Calculated properties

monoclinic InGa₅P₃As₃ (Cm) / GFN1-xTB (tight binding) / G_VRH: 33.08 GPa / Hill-averaged Young's modulus: 84.94 GPa / maximum zone-centre vibrational frequency of the computational cell: 334.1 cm⁻¹ / energy of mixing ΔE_mix (reference states: In₂PAs and Ga₂PAs, both in space group Cm): -92.67 meV per atom / Poisson's ratio (Hill): 0.284 / Vickers hardness (empirical model): 4.995 GPa
monoclinic TaVH(010) surface (Cm), d_slab = 8.0 Å / WC / work function: 3.2 eV
B3 aluminum antimonide(110) surface, d_slab = 8.8 Å / r²SCAN+D3(BJ) / calculated E_gap: 1.0 eV; vs lab value: bulk AlSb (zincblende, F-43m): band gap = 1.6 eV (0 K)
trigonal Pd₃CuSn₄ (P3̄m1) / GGA-PBE / average volume per atom: 20 Å3/atom
B20 manganese monosilicide(001) surface (P2₁3), d_slab = 4.5 Å / GGA-PBE / density of electronic states g(E) within roughly 0.2 eV on either side of the Fermi level: 0.634 states/eV per atom / spin polarisation in the vicinity of the Fermi level: -19.44 % / maximum site-projected spin moment: 2.740 μB
tetragonal CeZnSbO (P4/nmm) / GGA-PBEsol / unit-cell edge length a: 4.090 Å / lattice parameter c: 9.379 Å / crystal density: 7.266 g/cm3 / average nearest-neighbor distance ⟨dNN⟩: 2.528 Å / separation of the closest pair of atoms: 2.348 Å; vs lab value: a = 4.198, c = 9.474 Å (powder, 293 K, X-ray diffraction)
Mg2GeO2Se2 (Cm) / GGA-PBEsol / mean nearest-neighbour (NN) distance of germanium for a coordination number of 2: 1.803 Å
tetragonal VNbO₄ (P4̄2₁m), neutral H at an interstitial site (Hᵢ), 24-atom host supercell, chemical potentials taken from the elemental phases / RPBE (remark: doubtful: it includes the strain energy of another functional's geometry) / formation enthalpy: 0.7 eV
orthorhombic MnFe₂NiB₂ (Fmm2) / GGA-PBEsol / density of electronic states g(E) within roughly 0.4 eV on either side of the Fermi level: 0.732 states/eV per atom / spin polarisation in the vicinity of the Fermi level: 7.04 % / maximum site-projected spin moment: 1.939 μB
hexagonal molybdenum mononitride(112̄0) surface (P6₃/mmc), d_slab = 7.1 Å / GGA-PBE / surface formation energy: 2.3 J m⁻²
monoclinic Ti₂BC (P2₁/m) / GGA-PBE (remark: doubtful: it includes the strain energy of another functional's geometry) / formation energy per atom: -0.8 eV per atom
hexagonal TaGaP (P6̄2m) / GGA-PBEsol / unit-cell edge length a: 6.915 Å / lattice parameter c: 3.345 Å
3R-niobium diselenide, two-dimensional crystal, thickness of 3 layers / PBE+D3(BJ) / cleavage energy: 0.6 J m⁻²
orthorhombic bismuth selenochloride (Pnma) / GGA-PBEsol / unit-cell edge length a: 12.76 Å / cell length b: 4.072 Å / lattice parameter c: 7.241 Å / crystal density: 5.711 g/cm3 / average nearest-neighbor distance ⟨dNN⟩: 2.847 Å / separation of the closest pair of atoms: 2.817 Å
triclinic Li₉Al₄ (P1̄), Si replacing Al (SiAl) (site 2 of 2), substituted fraction x = 1/8 / PET-OMat-S (machine-learned potential) / substitutional energy: -0.3 eV
monoclinic ordered MoS₁.₅Te₀.₅ (Cm), two-dimensional crystal, 1 layer thick / PBE+D3(BJ) (remark: doubtful) / ionization energy: 6.0 eV
trigonal ordered Mg₀.₅Zn₀.₅Se (P3m1) / PET-OMAD-S (machine-learned potential) / average volume per atom: 24 Å3/atom
FeB-type titanium monosilicide(010) surface, d_slab = 7.3 Å / GGA-PBEsol / work function: 4.0 eV
MgZn3O4 (Cm), (010) surface, 4.9 Å film / PBE0@PBE / calculated E_gap: 4.4 eV; vs lab value: MgZn3O4 (alloy, P63mc): band gap = 3.83 eV (film, optical absorption)
monoclinic ZrSnS₂Se₂ (P2/m), two-dimensional crystal, thickness of 2 layers / r²SCAN+rVV10 / ionization energy: 6.4 eV
monoclinic HfPtS₂Se₂ (Pm), two-dimensional crystal, thickness of 2 layers / HSE06@PBE (remark: doubtful) / EA: 5.4 eV
ScSbTe₃, two-dimensional crystal / GGA-PBE (remark: doubtful) / ionization energy: 4.6 eV
orthorhombic barium bromide(001) surface, d_slab = 19.7 Å / GGA-PBEsol / EA: 1.9 eV
orthorhombic PdNiZn₂ (Pmmm), Au replacing Pd (AuPd), substituted fraction x = 1/8 / GGA-PBE / density of electronic states g(E) within roughly 0.4 eV on either side of the Fermi level: 0.330 states/eV per atom
hexagonal Rh₂Al₅ (P6₃/mmc), neutral Al vacancy defect (VAl) (next to 4 Al and 3 Rh), 28 atoms per supercell / GGA-PBEsol / density of electronic states g(E) within roughly 0.4 eV on either side of the Fermi level: 0.320 states/eV per atom
rock-salt lead selenide, As replacing Se (AsSe), substituted fraction x = 1/16 / GGA-PBEsol / substitutional energy: 1.6 eV
monoclinic molybdenum sulfide selenide (C2/m), two-dimensional crystal, 1 layer thick / PBE+D3(BJ) / directional harmonic mean hole mass ⟨1/mh*⟩⁻¹: 0.628 m0
orthorhombic Ba₇Ga₄As₉ (Pmmn), neutral As vacancy defect (VAs) (site 5 of 5), 40-atom host supercell, chemical potentials taken from the elemental phases / r²SCAN (remark: doubtful: it includes the strain energy of another functional's geometry) / formation enthalpy: 2.0 eV
monoclinic YSc₄N₅(100) surface (C2/m), d_slab = 14.1 Å / revPBE / EA: 3.0 eV
mercury telluride, (110)-oriented film, ~7 Å thick, outermost Te replaced by S / PBEsol+D3(BJ) / ionization energy: 5.6 eV
IrPtSi2 (P21/m), (001) surface, 6.1 Å film / GGA-PBE / surface formation energy: 1.7 J m⁻²
orthorhombic CoNiGeSi(010) surface (Pmc2₁), d_slab = 5.8 Å / DFT-LDA / density of electronic states g(E) within roughly 0.2 eV on either side of the Fermi level: 0.506 states/eV per atom